Calculated properties

FrBe2BO3F2 [R32] | HSE | V/N 14 Å3/atom
V [Pm-3n] | DFT-LDA | V/N 13 Å3/atom [experiment: V (Im-3m): volume = 13.86 Å³/atom (diffraction)]
MgSc2ZrN4 [I-42m] | PBE0 | V/N 14 Å3/atom
LaNiBi [F-43m] | HISS+SOC | V/N 25 Å3/atom
BaGa2Se4 [Cccm] | DFT-LDA | V/N 27 Å3/atom
chalcostibite copper antimony disulfide, -1.6% biaxial strain in the (001) plane | r²SCAN | V/N 21 Å3/atom [experiment: unstrained CuSbS2 (Pnma): volume = 20.69 Å³/atom (diffraction)]
CuHg2GaS4 [I-4] | DFT-LDA | V/N 21 Å3/atom
ZnPt2Si2 [C2/m] | SOGGA11 | V/N 16 Å3/atom
hexagonal Li3P [P63/mmc], at 12 GPa | DFT-LDA | V/N 11 Å3/atom [experiment: Li3P (P63/mmc) at ambient pressure: volume = 14.63 Å³/atom (167 K, diffraction)]
Cd2SnPbPAs3 [P1] | PET-OMAD-S (machine-learned potential) | V/N 28 Å3/atom
MgZrCo [Cmcm], at 6 GPa | DFT-LDA | V/N 17 Å3/atom
CoAu2CuSn2 [Immm], -0.75% uniaxial strain along [100] | GGA-PBEsol (remark: not the ground state) | V/N 17 Å3/atom
La2Ni3Ge [P-6m2], +0.5% biaxial strain in the (0001) plane | MS0 | V/N 20 Å3/atom
ordered InP0.75As0.25 [R-3m] | MACE-MPA-0 (machine-learned potential) | V/N 22 Å3/atom
WPt [Pmma] | optB88-vdW | V/N 16 Å3/atom
CdLa3O [Pm-3m], +1% uniaxial strain along [110] | PET-MAD-S 1.6 (machine-learned potential) | V/N 26 Å3/atom
Hf2TiMnAl3 [P6mm], -2% uniaxial strain along [11-20] | GGA-PBEsol | V/N 16 Å3/atom
SrMg2TeO6 [R-3], at 2.5 GPa | r2SCAN+D4 | V/N 12 Å3/atom
SbI3Br2Cl6 [P-1], at 3 GPa | HSE06+D3(BJ) | V/N 27 Å3/atom
MgZrO3 [R-3c] | r2SCAN+D3(BJ) | V/N 12 Å3/atom
SrO2 (strontium peroxide) [C2/c], at 10 GPa | SCAN+rVV10 | V/N 13 Å3/atom [experiment: SrO2 (I4/mmm) at ambient pressure: volume = 13.76 Å³/atom (diffraction)]
KBaTi2O6 [Pmm2] | GGA-PBEsol | V/N 12 Å3/atom
Sc2S3 (scandium sesquisulfide) [R-3], at 0.5 GPa | MACE-MPA-0 (machine-learned potential) | V/N 22 Å3/atom
MgHf2Ir [Fm-3m] | r2SCAN+SOC | V/N 18 Å3/atom